rev-vdW-DF2 predicts that Na (Im-3m) has a volume of 37 Å³ per atom. Experimentally, it has a volume of 37.98 Å³/atom (78 K, diffraction).
rev-vdW-DF2 gives AlB5N6 (Amm2) (at a pressure of 1 GPa) a volume of 9 Å³ per atom.
GGA-PBE predicts that CdZnSSe (P3m1) has a volume of 25 Å³ per atom.
MACE-MPA-0 (machine-learned potential) predicts that niobium oxide (Nb2O5) (Pbam) has a volume of 18 Å³ per atom. Measurements on Nb2O5 (C2/c) find a volume of 11.91 Å³/atom (diffraction).
PBE+D3(BJ) gives tantalum tin selenide (TaSnSe4) (P-3m1) (+3% (0001) biaxial strain) a volume of 24 Å³ per atom.
PW91 gives cesium gold sulfide (Cs4Au6S5) (P31m) a volume of 35 Å³ per atom. Experimentally, it has a volume of 32.04 Å³/atom (diffraction).
MACE-MPA-0 (machine-learned potential) gives vanadium tantalum carbide (VTaC2) (P-6) (-2.4% (11-20) biaxial strain) a volume of 11 Å³ per atom.
GGA-PBE predicts that PbSnSSe (P4/mmm) has a volume of 28 Å³ per atom.
RPBE predicts that CaF2-type CoSi2 has a volume of 13 Å³ per atom. As measured, it has a volume of 12.87 Å³/atom (diffraction).
DFT-LDA gives the Ru-Cu-Al compound RuCu2Al6 (I4/mmm) (at a pressure of 3 GPa) a volume of 15 Å³ per atom.
GGA-PBE predicts that ordered Al1.5Ga0.5O3 (Cm) (+1.5% (010) biaxial strain) has a volume of 10 Å³ per atom.
BLYP gives Li2AgH3 (C2/m) a volume of 9 Å³ per atom.
MS2 predicts that lutetium yttrium scandium oxide (Lu2YSc3O9) (P3m1) (+1.5% (0001) biaxial strain) has a volume of 12 Å³ per atom.
PBE+D3(BJ) gives ZnMg3O4 (P4mm) a volume of 15 Å³ per atom.
GFN1-xTB (tight binding) predicts that ordered InP0.375As0.625 (Pm) (-1% (001) biaxial strain) has a volume of 27 Å³ per atom.
GGA-PBEsol gives Hf2ZrMoN4 (P3m1) (at 10 GPa) a volume of 11 Å³ per atom.